With DFT-r2SCAN, we obtain for hexagonal Ga2In3Na3N6 in P-6 a V/N of 14 Å³/atom.

With rev-vdW-DF2, we obtain for rhombohedral S in R-3 (+1.5% biaxial strain in the (0001) plane) a V/N of 23 Å³/atom. As measured, unstrained S (R-3) has a volume of 23.56 Å³/atom (183 K, diffraction).

Calculations on Fe4AlSi3 in P4/mmm with MS-PBEl yield a V/N of 10 Å³/atom.

Calculations on rhombohedral CaSbTe3 in R-3 with rev-vdW-DF2 yield a V/N of 36 Å³/atom.

With r2SCAN+D3(BJ), we obtain for trigonal HfWS2Te2 in P-3m1 (under biaxial strain of -1% in the (0001) plane) a V/N of 22 Å³/atom.

With EAM (force field), we obtain for hexagonal PbPd2 in P63/mmc a V/N of 20 Å³/atom.

Calculations on orthorhombic C2H6Br5SeTa in Cmc21 (under biaxial strain of +1.6% in the (100) plane) with HSE06+D3(BJ) yield a V/N of 20 Å³/atom.

With PET-MAD-S 1.6 (machine-learned potential), we obtain for orthorhombic HgSn2PbS4 in Cmmm a V/N of 24 Å³/atom.